First-principles data

Al₂CaSe₄ (space group R-3m, no. 166) | HSE | calculated smallest direct band-gap energy Eg,dir: 1.68 eV
ordered Cd₀.₅Zn₀.₅O₂H₂ (space group P2₁, no. 4) | HSE | calculated smallest direct band-gap energy Eg,dir: 3.73 eV
ferric vanadate (space group P31c, no. 159) | r2SCAN+U | calculated smallest direct band-gap energy Eg,dir: 2.92 eV; vs observed: FeVO4 (P-1): optical gap 2.1 eV
BiAuCs₂ (space group Cmme, no. 67) | HSE | calculated smallest direct band-gap energy Eg,dir: 1.46 eV
Cu2CoGeS4 (space group I-42m) | GGA-PBE | calculated smallest direct band-gap energy Eg,dir: 0.24 eV
copper chromium disulfide (space group R3m, no. 160) | HSE | calculated smallest direct band-gap energy Eg,dir: 2.21 eV; vs observed: CuCrS2 (R3m): smallest direct gap 1.21 eV (nanostructure, UV-vis-NIR absorption)
Ba4BeHgAs4 (space group C2/m) | HSE | calculated smallest direct band-gap energy Eg,dir: 1.23 eV
ordered Sb₂Se₁.₅S₁.₅ (space group Pmc2₁, no. 26) | HSE | calculated smallest direct band-gap energy Eg,dir: 1.60 eV; vs observed: Sb2Se1.5S1.5 (alloy, Pnma): band gap 1.33 eV (nanostructure, optical absorption)